Simulation summary

Formula & Case & Method & Remark & Result & observed \\
\hline
polar orthorhombic ZrO2 with Ge substituting for 9.38% of the cations & stress-free, one quasi-random Zr29Ge3O64 cell & DFT-HSE06 & not checked against measurements; the polar phase is strongly distorted & a-axis lattice constant 5.322 Å; unit-cell parameter b 5.017 Å; c lattice parameter 5.064 Å & - \\
vacancy-compensated Hf-doped GaN in the layered hexagonal phase, kept flat, with 18.8% Hf and 6.25% vacancies per cation site & stress-free, one quasi-random Ga36Hf9N48 cell & DFT-PBEsol & not checked against measurements & a-axis lattice constant 3.393 Å; c lattice parameter 4.641 Å & - \\
B2 LuCd & - & DFT-PBEsol & - & cell parameter a 3.608 Å & a = 3.64 Å (CsCl type, 298 K) \\
polar orthorhombic HfO2 with Sn substituting for 6.25% of the cations & stress-free, one quasi-random Hf30Sn2O64 cell & DFT-r2SCAN & not checked against measurements & a-axis lattice constant 5.255 Å; unit-cell parameter b 5.027 Å; c lattice parameter 5.062 Å & - \\
wurtzite ZnO with Mg on 16.7% of the cation sites & (0001) film at -2% biaxial strain, one quasi-random Zn40Mg8O48 cell & DFT (LDA) & not checked against measurements & a-axis lattice constant 3.131 Å; c lattice parameter 5.243 Å & - \\
h-ScRuSi & - & DFT-r2SCAN & - & cell parameter a 6.890 Å; unit-cell parameter c 3.361 Å & a = 6.851, c = 3.423 Å \\
rutile TiO2 with 1 Ti replaced by Al and 1 by Ta in a supercell of 8 formula units & lowest arrangement found, (001) film at 0% biaxial strain, space group Cm, the ideal rutile cell's axes a ≤ b & DFT (LDA) & not checked against measurements & a-axis lattice constant 4.551 Å; b lattice parameter 4.551 Å; unit cell parameter c 2.929 Å; V per formula unit 30.33 Å3; largest departure of a unit-cell angle from 90° 0.3 ° & - \\
anatase-phase TiO2 in which hafnium replaces 1 of the titanium atoms in 8 formula units & (101) film at +2% biaxial strain, space group P1, the ideal anatase cell's axes & r2SCAN+rVV10 & not checked against measurements & a-axis lattice constant 3.753 Å; b lattice parameter 3.876 Å; unit cell parameter c 9.816 Å; V per formula unit 35.68 Å3; largest departure of a unit-cell angle from 90° 1.6 ° & - \\